Simulation summary

At the DFT (LDA) level, Cu2TaNbO6 (space group R32) (2 + 2 superlattice) shows a formation energy of -2.31 eV per atom.
At the rev-vdW-DF2 level, a 2D form of Te2W (two layers, turned 180°, Te over a hollow) shows a calculated smallest direct gap of 1.102 eV.
At the vdW-DF-cx level, B2 CuPd (space group Pm-3m) (1 + 1 superlattice) shows a volume of 13.1 Å³ per atom. Experiment gives CuPd (Pm-3m) a volume of 13.34 Å³/atom (diffraction).
According to PBE+D4, a 2D form of Bi2Se3 (two layers, turned 180°, Se over Bi) has a binding energy of the two layers of 0.382 J/m².
According to DFT (LDA), hexagonal MoS2Se2W (space group P-6m2, #187) (4 + 4 superlattice) has a mean electron effective mass of 0.58 electron masses.
At the DFT (LDA) level, Zn2GeSe2S2 (space group Fmm2) (1 + 1 superlattice) shows a hole mass (harmonic mean over directions) of 0.338 m_e.
According to DFT-PBEsol, monoclinic HfS2SeTeZr (space group Pm, #6) (2 + 2 superlattice) has a calculated band gap of 0.00 eV.
At the r2SCAN+rVV10 level, rhombohedral NW2 (space group R-3m, #166) shows a formation energy of -0.18 eV per atom. When NW2 (Fm-3m) is measured, the formation enthalpy is -71.9 kJ/mol, or -0.248 eV/atom.
According to MACE-MPA-0 (machine-learned potential), trigonal AlGa2P3 (space group P3m1, #156) has a volume of 20.9 Å³ per atom.
According to optB88-vdW, hexagonal SSeW (space group P-6m2, #187) (2 + 2 superlattice) has a volume of 19.9 Å³ per atom.
According to PBE+D3(BJ), a 2D form of GaSSbSe2 (two layers, turned 180°, Se over S) (remark: doubtful) has an electron affinity of 4.88 eV.
According to DFT-PBE, rhombohedral CHf3N (space group R32, #155) has a density of states within about 0.4 eV of the Fermi level of 0.553 states/eV per atom.
At the HSE06@PBE level, a sheet of MoSeTe (two layers, turned 180°, Te over Se) shows a calculated band gap of 1.23 eV.
According to DFT-r2SCAN, orthorhombic CsHf2LaO6 (space group Amm2, #38) has a formation energy of -3.47 eV per atom.
At the PET-OMat-S (machine-learned potential) level, MnCoNi (space group I4mm) shows a formation energy of 0.04 eV per atom.
According to r2SCAN+D3(BJ), a 2D form of S2Sn has an electron affinity of 5.17 eV.